Simulation summary

Q: What does MACE-MPA-0 (machine-learned potential) give for Sc2GaN3 (space group P-3m1, no. 164) (constrained to the Sc2AlN3 lattice)?
A: The G_Hill is 130.2 GPa, the polycrystalline Young's modulus (Hill) is 330.4 GPa, the second-order elastic constant C11 is 446.8 GPa, the second-order elastic constant C12 is 160.8 GPa, the second-order elastic constant C13 is 117.7 GPa and the second-order elastic constant C33 is 454.2 GPa.

Q: What does revPBE give for B3 zinc oxide?
A: The G_Hill is 40.28 GPa, the polycrystalline Young's modulus (Hill) is 108.9 GPa, the second-order elastic constant C11 is 149.5 GPa, the second-order elastic constant C12 is 109.0 GPa and the second-order elastic constant C44 is 63.70 GPa.
In experiments on ZnO (P63mc), the Young's modulus is 125 GPa (polycrystal, 298 K). In experiments on ZnO (zincite, P63mc), the shear modulus is 44.2 GPa (polycrystal, 298 K, 99% dense, ultrasonic interferometry).

Q: What does PET-MAD-S 1.6 (machine-learned potential) give for tantalum nitride (TaN) (space group P-6m2, no. 187) (constrained to the WN lattice)?
A: The G_Hill is 267.3 GPa, the polycrystalline Young's modulus (Hill) is 639.5 GPa, the second-order elastic constant C11 is 717.9 GPa, the second-order elastic constant C12 is 217.2 GPa, the second-order elastic constant C13 is 121.5 GPa and the second-order elastic constant C33 is 801.7 GPa.
Experimentally, unstrained TaN (hexagonal) has a Young's modulus of 590 GPa.

Task: estimate the PET-OMAD-S (machine-learned potential) result for CsCaIBr2 (space group P4/mmm, no. 123).
Answer: G_Hill 9.87 GPa, polycrystalline Young's modulus (Hill) 25.39 GPa, second-order elastic constant C11 46.87 GPa, second-order elastic constant C12 9.22 GPa, second-order elastic constant C13 6.51 GPa and second-order elastic constant C33 40.84 GPa

Task: estimate the rigid-ion Morse (force field) result for zinc metagermanate ilmenite.
Answer: G_Hill 88.42 GPa, polycrystalline Young's modulus (Hill) 230.0 GPa, second-order elastic constant C11 388.3 GPa, second-order elastic constant C12 150.3 GPa, second-order elastic constant C13 88.72 GPa and second-order elastic constant C33 317.2 GPa

Q: What does MACE-MPA-0 (machine-learned potential) give for Ta2MoSi6 (space group C222)?
A: The G_Hill is 168.0 GPa and the polycrystalline Young's modulus (Hill) is 415.8 GPa.

Task: estimate the MACE-MPA-0 (machine-learned potential) result for RbGaSiO4 (space group P63, no. 173).
Answer: G_Hill 35.01 GPa, polycrystalline Young's modulus (Hill) 88.16 GPa, second-order elastic constant C11 98.09 GPa, second-order elastic constant C12 33.92 GPa, second-order elastic constant C13 33.28 GPa and second-order elastic constant C33 164.6 GPa

Task: estimate the LDA result for AgAuS (space group Cmcm, no. 63).
Answer: G_Hill 14.07 GPa, polycrystalline Young's modulus (Hill) 38.63 GPa, isotropic Poisson ratio (VRH) 0.372, polycrystalline longitudinal sound velocity 2.648 km/s and shear sound speed (polycrystalline) 1.194 km/s

Task: estimate the PET-MAD-S 1.6+D3(BJ) (machine-learned potential) result for 1T-hafnium disulfide (space group P-3m1, no. 164).
Answer: G_Hill 23.66 GPa, polycrystalline Young's modulus (Hill) 58.40 GPa, second-order elastic constant C11 139.6 GPa, second-order elastic constant C12 28.08 GPa, second-order elastic constant C13 9.52 GPa and second-order elastic constant C33 34.01 GPa

Q: What does PBEsol give for InGaAsP (space group Pmm2, no. 25)?
A: The G_Hill is 36.45 GPa and the polycrystalline Young's modulus (Hill) is 92.66 GPa.

Task: estimate the PET-OMat-S (machine-learned potential) result for NaAg2PS4 (space group I-42m).
Answer: G_Hill 15.52 GPa, polycrystalline Young's modulus (Hill) 41.40 GPa, second-order elastic constant C11 65.73 GPa, second-order elastic constant C12 34.07 GPa, second-order elastic constant C13 32.83 GPa and second-order elastic constant C33 48.38 GPa

Q: What does PET-MAD-S 1.6 (machine-learned potential) give for GaAl2Sb3 (space group I-4m2, no. 119)?
A: The G_Hill is 26.74 GPa, the polycrystalline Young's modulus (Hill) is 68.15 GPa, the second-order elastic constant C11 is 91.59 GPa, the second-order elastic constant C12 is 20.79 GPa, the second-order elastic constant C13 is 38.54 GPa and the second-order elastic constant C33 is 74.14 GPa.

Task: estimate the PET-OMat-S (machine-learned potential) result for zinc-blende GaSb (space group F-43m).
Answer: G_Hill 30.07 GPa, polycrystalline Young's modulus (Hill) 73.96 GPa, second-order elastic constant C11 74.12 GPa, second-order elastic constant C12 31.41 GPa, second-order elastic constant C44 37.81 GPa and isotropic Poisson ratio (VRH) 0.230
As measured, it has a shear modulus of 35.4 GPa (zincblende, isotropic polycrystal average), a Young's modulus of 85 GPa (polycrystal, 298 K), a C11 of 88.4 GPa (at 298 K, from ultrasonic wave velocities), a C12 of 40.3 GPa (cubic), a C44 of 43.22 GPa (single crystal, 300 K) and a Poisson's ratio of 0.3 (sphalerite).

Q: What does MACE-MPA-0 (machine-learned potential) give for CoSc2SnO6 (space group P-6m2)?
A: The G_Hill is 36.10 GPa, the polycrystalline Young's modulus (Hill) is 100.4 GPa, the second-order elastic constant C11 is 203.1 GPa, the second-order elastic constant C12 is 168.3 GPa, the second-order elastic constant C13 is 117.6 GPa and the second-order elastic constant C33 is 182.9 GPa.

Q: What does SevenNet-l3i5 (machine-learned potential) give for ordered Ta0.5Nb0.5O2 (space group P21/c, no. 14)?
A: The G_Hill is 72.56 GPa, the polycrystalline Young's modulus (Hill) is 197.0 GPa, the isotropic Poisson ratio (VRH) is 0.357, the polycrystalline longitudinal sound velocity is 6.528 km/s, the shear sound speed (polycrystalline) is 3.074 km/s and the Debye temperature (elastic) is 447.7 K.

Task: estimate the PET-OMat-S (machine-learned potential) result for MgCoO2 (space group P3m1) (remark: not the ground state).
Answer: G_Hill 35.71 GPa, polycrystalline Young's modulus (Hill) 97.45 GPa, second-order elastic constant C11 177.6 GPa, second-order elastic constant C12 106.1 GPa, second-order elastic constant C13 93.37 GPa and second-order elastic constant C33 146.8 GPa

Q: What does SevenNet-l3i5+D3(BJ) (machine-learned potential) give for HfSiC2 (space group R3m, no. 160)?
A: The G_Hill is 49.96 GPa, the polycrystalline Young's modulus (Hill) is 136.0 GPa, the second-order elastic constant C11 is 278.1 GPa, the second-order elastic constant C12 is 117.7 GPa, the second-order elastic constant C13 is 90.04 GPa and the second-order elastic constant C33 is 313.5 GPa.

Q: What does MACE-MPA-0 (machine-learned potential) give for Hf2Zr2SnS10 (space group R-3m, no. 166)?
A: The G_Hill is 29.41 GPa, the polycrystalline Young's modulus (Hill) is 74.74 GPa, the second-order elastic constant C11 is 185.9 GPa, the second-order elastic constant C12 is 71.15 GPa, the second-order elastic constant C13 is 40.91 GPa and the second-order elastic constant C33 is 31.08 GPa.

Q: What does SevenNet-0 (machine-learned potential) give for VMn2Sn (space group Fm-3m)?
A: The G_Hill is 60.87 GPa, the polycrystalline Young's modulus (Hill) is 164.4 GPa, the second-order elastic constant C11 is 242.5 GPa, the second-order elastic constant C12 is 153.1 GPa, the second-order elastic constant C44 is 74.88 GPa and the isotropic Poisson ratio (VRH) is 0.350.

Task: estimate the PET-OMat-S (machine-learned potential) result for HgGaAl4Se8 (space group F-43m).
Answer: G_Hill 21.54 GPa, polycrystalline Young's modulus (Hill) 57.33 GPa, second-order elastic constant C11 72.20 GPa, second-order elastic constant C12 48.71 GPa, second-order elastic constant C44 32.30 GPa and isotropic Poisson ratio (VRH) 0.331

Q: What does PET-OMat-S (machine-learned potential) give for TlGeI3 (space group P21/m, no. 11)?
A: The G_Hill is 2.69 GPa, the polycrystalline Young's modulus (Hill) is 7.29 GPa, the isotropic Poisson ratio (VRH) is 0.355, the polycrystalline longitudinal sound velocity is 1.520 km/s, the shear sound speed (polycrystalline) is 0.721 km/s and the Debye temperature (elastic) is 69.34 K.

Q: What does PBEsol+D3 give for zinc-blende GaN (space group F-43m)?
A: The G_Hill is 100.2 GPa, the polycrystalline Young's modulus (Hill) is 253.7 GPa, the second-order elastic constant C11 is 259.5 GPa, the second-order elastic constant C12 is 140.6 GPa and the second-order elastic constant C44 is 142.3 GPa.
Experimentally, it has a C11 of 285 GPa (4.7 K, picosecond acoustics). Experimentally, GaN (F-43m) has a Young's modulus of 293 GPa (film, Berkovich nanoindentation), a C12 of 149 GPa (film, 515 nm, 295 K, surface Brillouin scattering) and a C44 of 157.7 GPa (film, 515 nm, 295 K, surface Brillouin scattering). Experimentally, GaN (P63mc) has a shear modulus of 118 GPa.

Task: estimate the PET-OMAD-S (machine-learned potential) result for ordered In0.5Ga0.5Sb (space group P3m1, no. 156).
Answer: G_Hill 21.20 GPa, polycrystalline Young's modulus (Hill) 54.77 GPa, second-order elastic constant C11 71.67 GPa, second-order elastic constant C12 32.04 GPa, second-order elastic constant C13 24.41 GPa and second-order elastic constant C33 90.05 GPa

Q: What does MACE-MPA-0 (machine-learned potential) give for fcc iron (remark: not the ground state)?
A: The G_Hill is 75.58 GPa, the polycrystalline Young's modulus (Hill) is 162.2 GPa, the second-order elastic constant C11 is 113.7 GPa, the second-order elastic constant C12 is 38.21 GPa, the second-order elastic constant C44 is 120.0 GPa and the isotropic Poisson ratio (VRH) is 0.073.
Experiment gives it a Young's modulus of 120 GPa (austenite (fcc), 1185 K, dynamic technique), a C11 of 154 GPa (fcc, 1428 K), a C12 of 122 GPa (γ (fcc), single crystal, 1428 K, adiabatic, approximate) and a C44 of 77 GPa (fcc, 1428 K). Experiment gives Fe (Im-3m) a Poisson's ratio of 0.293 (293 K, soft). Experiment gives Fe (bcc, Im-3m) a shear modulus of 83 GPa.